According to GGA-PBEsol, a 2D sheet of WSeTe has a calculated energy band gap of 1.5 eV.
At the GGA-PBEsol level, SiSSe (P1, No. 1) shows a calculated energy band gap of 2.5 eV.
According to r2SCAN+rVV10, Au8O3S (P-42m, No. 111) (biaxially strained by -1.6% in the (001) plane) has a calculated energy band gap of 0.7 eV.
At the GGA-PBEsol level, NaVS2 (C2/m) (+1.5% biaxial strain in the (001) plane) shows a calculated energy band gap of 0.0 eV.
At the rev-vdW-DF2 level, GaBN2 (Pmm2) (on the lattice of AlBN2) shows a calculated energy band gap of 2.0 eV.
At the GGA-PBEsol level, GaInNAs (R3m, No. 160) (biaxially strained by -1.2% in the (0001) plane) shows a calculated energy band gap of 0.0 eV.
According to r²SCAN, 4H-SiC (P63mc, No. 186) (initialized in the P63mc phase) has a calculated energy band gap of 2.6 eV. In experiments on it, the band gap is 3.3 eV (4H, indirect).
At the optB88-vdW level, Hg4SeTe2S (P1) shows a calculated energy band gap of 0.0 eV.
At the WC level, akimotoite (MgSiO3) (biaxially strained by -3% in the (0001) plane) shows a calculated energy band gap of 6.7 eV. Experiment gives unstrained MgSiO3 (enstatite, Pbca) a band gap of 8.8 eV (300 K, normal-incidence specular reflectance).
At the r²SCAN level, Ti4TaW3C4 (Cm) (+1% biaxial strain in the (001) plane) shows a calculated energy band gap of 0.0 eV.
According to r²SCAN, α-quartz SiO2 (P3121) (+2% biaxial strain in the (0001) plane, other dimensions held) has a calculated energy band gap of 6.1 eV. In experiments on unstrained SiO2 (quartz, P3121), the band gap is 9.0 eV (approximate).
At the GGA-PBEsol level, Sb2TeSe (R-3m, No. 166) shows a calculated energy band gap of 0.0 eV.
According to GGA-PBEsol, ScLaO3 (P63/mmc, No. 194) ([0001] axis strained by +3%, remaining dimensions unchanged) has a calculated energy band gap of 3.2 eV. Experimentally, unstrained ScLaO3 (Pnma) has a band gap of 6.0 eV (onset of optical conductivity).
At the WC level, In2YN3 (Immm, No. 71) shows a calculated energy band gap of 0.2 eV.
According to LDA, W4Se5Te3 (P3m1, No. 156) has a calculated energy band gap of 0.4 eV.
According to vdW-DF2, CuSbCl4 (P2/m, No. 10) has a calculated energy band gap of 0.7 eV.
At the GGA-PBE level, HfTaSnS6 (P3m1) (at 4 GPa) shows a calculated energy band gap of 0.0 eV.
According to GGA-PBEsol, RuZrPb2O6 (P4/mmm, No. 123) has a calculated energy band gap of 0.0 eV.
According to GGA-PBE, SnGe3Si2N8 (Imm2, No. 44) (biaxially strained by -1% in the (001) plane) has a calculated energy band gap of 2.3 eV.
According to HSE06@PBE, olivine-type SnMg2S4 (under uniaxial strain of +1.2% in the [010] direction) has a calculated energy band gap of 3.1 eV. Experiment gives unstrained SnMg2S4 (orthorhombic, Pnma) a band gap of 2.05 eV (approximate).
According to HSE03, zincblende InAs (F-43m, No. 216) (under uniaxial strain of +2% in the [001] direction) has a calculated energy band gap of 0.2 eV. In the lab, unstrained InAs (F-43m) shows a band gap of 0.36 eV.
At the HSE06@PBE level, BiSbSe3 (Cc, No. 9) (+2% biaxial strain in (100), no Poisson relaxation) shows a calculated energy band gap of 1.2 eV.
According to HSE, In2NP (P3m1, No. 156) has a calculated energy band gap of 0.0 eV.
According to TPSS, B2 TiPt (Pm-3m) has a calculated energy band gap of 0.0 eV.
According to r²SCAN, cubic PbRbBr3 (Pm-3m, No. 221) has a calculated energy band gap of 2.0 eV.
At the GW (G0W0@PBE) level, MoWS4 (P-6m2) shows a calculated energy band gap of 1.4 eV. In the lab, MoWS4 (alloy, P63/mmc) shows a band gap of 1.4 eV (photoluminescence at ambient conditions).
According to r²SCAN, Al3Cu (R-3m, No. 166) (biaxially strained by +1.5% in the (11-20) plane) has a calculated energy band gap of 0.0 eV.
At the LDA (VWN) level, corundum-type In2O3 shows a calculated energy band gap of 0.8 eV. In experiments on it, the band gap is 3.0 eV (corundum type, approximate).
At the GGA-PBEsol level, GeSi3O8 (C2, No. 5) (under uniaxial strain of -2.4% in the [100] direction) shows a calculated energy band gap of 4.6 eV.
At the PBE+D3(BJ) level, PtNbS4 (C2/m, No. 12) (at 0.5 GPa) shows a calculated energy band gap of 0.0 eV.
According to GW (G0W0@PBE), 4H-ZnSe (P63mc) (+3.6% biaxial strain in the (0001) plane) has a calculated energy band gap of 1.9 eV. Measurements on unstrained ZnSe (F-43m) find a band gap of 2.6 eV (0 K).
According to GGA-PBEsol, Re2WTaP4 (Amm2, No. 38) has a calculated energy band gap of 0.0 eV.